DFT results

Within DFT-r2SCAN, AuPO4 (space group C2/c, monoclinic) is found to have a mean atomic volume of 14.2 Å³ per atom. Within DFT-r2SCAN, spinel Co2GeO4 is found to have a mean atomic volume of 10.3 Å³ per atom. Within DFT-r2SCAN, Li2Y4InGe4 (space group C2/m, monoclinic) is found to have a mean atomic volume of 21.4 Å³ per atom. When TbFe6Ge6 (Cmcm) is measured, the volume is 14.19 Å³/atom (diffraction). Within DFT-r2SCAN, TbFe6Ge6 (space group Immm, orthorhombic) is found to have a mean atomic volume of 14.3 Å³ per atom. Within DFT-r2SCAN, CuInSiS4 (space group I-4, tetragonal) is found to have a mean atomic volume of 21.8 Å³ per atom. Within DFT-r2SCAN, Cu3Ga (space group P6_3/mmc, hexagonal) is found to have a mean atomic volume of 12.1 Å³ per atom. Within optB86b-vdW, Ra2Al (space group C2/m, monoclinic) is found to have a mean atomic volume of 48.5 Å³ per atom. Within r2SCAN+rVV10, La3SbN2 (space group Pmmn) is found to have a mean atomic volume of 24.2 Å³ per atom.